Calculated properties

At the GGA-PBEsol level, D022 TaPd3 (uniaxially strained by +2.4% along [100], zero transverse strain) shows a density of states N(E) averaged over approximately EF ± 0.2 eV of 0.373 states/eV per atom, an avg. Fermi velocity vF of 5.137 10⁵ m/s, a ΔE vs. the undeformed cell of 7.889 meV/atom and a stress along the uniaxial loading direction (positive for tension) of 7.259 GPa. At the GGA-PBEsol level, Zr3NbAl2C2 (P3m1) (+2% biaxial strain in the (0001) plane, other dimensions held) shows a density of states N(E) averaged over approximately EF ± 0.2 eV of 0.381 states/eV per atom, a ΔE vs. the undeformed cell of 13.02 meV/atom and an average of the two in-plane principal stresses (tension taken as positive) of 6.192 GPa. According to HSE06+D3(BJ), V2Pt3S4Se6 (P3m1) ((0001) in-plane biaxial strain of +1.5%) has a net magnetic moment μ of 0.14 Bohr magnetons per atom. According to PET-OMat-S (machine-learned potential), CoPt6In (P4/mmm) (remark: not the ground state) has a volume of 15.6 Å³ per atom. At the TASK level, InSbSeTe2 (R3m) shows a threshold energy for strong absorption (10 per micrometer) of 1.628 eV, a reflectivity at 589 nm of 48.93 %, a refractive index at 589 nm of 3.885, an extinction coefficient at 589 nm of 2.562, a refractive index at 193 nm of 1.133 and an extinction coefficient at 193 nm of 1.500. In the lab, unstrained PbO (tetragonal, P4/nmm) shows a band gap of 1.9 eV (indirect). According to HISS, alpha-PbO (P4/nmm) (applied [100]–[001] shear of +2.25%) has a calculated band gap Eg of 2.15 eV. According to HSE, CaYAu2Sn2 (P-3m1) has a volume of 24.3 Å³ per atom. According to GW (G0W0 from r2SCAN), SnZnTe2 (P6_3mc) has a calculated lowest direct band-gap energy E_dir of 0.969 eV. According to rMS-RPBEl, InGa4NAs4 (R3m) (remark: doubtful: it includes the strain energy of another functional's geometry) has an E_form of -0.19 eV atom⁻¹. According to rVV10, SrPbGe2O6 (Fm-3m) (ε_[111] = +0.75%, uniaxial) has a volume of 12.0 Å³ per atom. According to OFR2, MnFe2Ni (P4/mmm) ((001) in-plane biaxial strain of +1.6%) (remark: doubtful) has a net magnetic moment μ of 0.79 Bohr magnetons per atom. At the HSE level, CsRbAgSb (P2_1/m) (remark: doubtful) shows a harmonic mean of the directional hole effective masses of 2.074 m0. According to r²SCAN, Ge3O4 (Pbam) has a unit-cell parameter a of 7.400 Å, a b of 8.436 Å, a lattice constant c of 2.911 Å, a calculated density of 5.152 g/cm^3, a mean distance to the closest neighbouring atom of 1.927 Å and a shortest center-to-vertex distance in the O coordination polyhedron of 1.907 Å. According to PBE0-1/3, Cu4CoSi2S7 (C2) (remark: not the ground state) has a net magnetic moment μ of 0.21 Bohr magnetons per atom. At the LDA level, MgAg2F12 (P-4m2) (remark: doubtful) shows a harmonic mean of the directional hole effective masses of 5.680 m0. According to rVV10, C5H13N3O3 (P-1) (+2% biaxial strain in the (001) plane, other dimensions held) has a ΔE vs. the undeformed cell of 1.056 meV/atom and an average of the two in-plane principal stresses (tension taken as positive) of 0.878 GPa. At the r²SCAN level, ordered Ga0.8Al0.2Sb (Cm) (ε_[0001] = +0.75%, uniaxial) shows a volume of 29.1 Å³ per atom. At the r²SCAN level, Zn4SSeTe2 (C2/m) shows a density of states N(E) averaged over approximately EF ± 0.2 eV of 0.238 states/eV per atom. At the PET-OMat-S (machine-learned potential) level, Fe4IrNiSi2 (P-4m2) shows an isotropic shear modulus μ (Hill approximation) of 68.64 GPa, a Young's modulus (Voigt–Reuss–Hill average) of 185.4 GPa, an elastic constant C11 of 331.7 GPa, an elastic constant C12 of 113.4 GPa, an elastic constant C13 of 178.5 GPa and an elastic constant C33 of 257.4 GPa. In the lab, InSb (F-43m) shows a density of 5.79 g/cm³ (single crystal, 298 K). In the lab, InSb (P63mc) shows a = 4.571, c = 7.522 Å (nanostructure, X-ray diffraction). According to r²SCAN, wurtzite InSb (P63mc) has a unit-cell parameter a of 4.623 Å, a lattice constant c of 7.609 Å, a calculated density of 5.578 g/cm^3 and a mean distance to the closest neighbouring atom of 2.836 Å. At the r²SCAN level, FeCuSbAsSe6 (R3) shows a density of states N(E) averaged over approximately EF ± 0.2 eV of 0.440 states/eV per atom, a spin polarisation near the Fermi level of 0.19 % and a largest on-site spin moment of 1.686 Bohr magnetons. At the PET-OMAD-S (machine-learned potential) level, Zr3TiC2Sn2 (P3m1) (ε_[11-20] = +3.6%, uniaxial) shows a volume of 17.1 Å³ per atom. At the GGA-PBEsol level, Ba2CuB2O6 (R-3m) shows an E_form of -2.37 eV atom⁻¹. According to LAK, In3Al2N2P3 (R3m) ((0001) in-plane biaxial strain of -3%) has a calculated band gap Eg of 0.00 eV. According to rev-vdW-DF2, WSBr4 (P-1) (P = 2 GPa) (remark: doubtful) has a harmonic mean of the directional hole effective masses of 1.232 m0. According to HSE, a 2D slab of CoCrS2Br2 (uniaxial strain εxx = -2%, x ∥ shortest lattice vector) has a net magnetic moment μ of 0.50 Bohr magnetons per atom. According to GGA-PBEsol, CaAs (F-43m) has a density of states N(E) averaged over approximately EF ± 0.2 eV of 3.720 states/eV per atom, an avg. Fermi velocity vF of 0.740 10⁵ m/s and a relative energy vs. the P-62m polymorph of 906.4 meV/atom. At the r²SCAN level, Y4NO3 (Pm-3m) shows a volume of 14.0 Å³ per atom. According to LDA, C2HgN2Se2 (P2_1/c) has a calculated lowest direct band-gap energy E_dir of 2.435 eV. At the r2SCAN+rVV10+SOC level, La2AgAuGa4 (Amm2) shows a density of states N(E) averaged over approximately EF ± 0.2 eV of 0.338 states/eV per atom. As measured, ZrO2 (phase not stated) at ambient pressure has a band gap of 5.8 eV (indirect). At the GGA-PBEsol level, ZrO2 (Pnma) (P = 1.5 GPa) shows a calculated band gap Eg of 4.29 eV. According to SevenNet-l3i5 (machine-learned potential), KTmSe2 (R-3m) has a lowest optical phonon frequency at Γ (imaginary shown as negative) of 81.64 1/cm.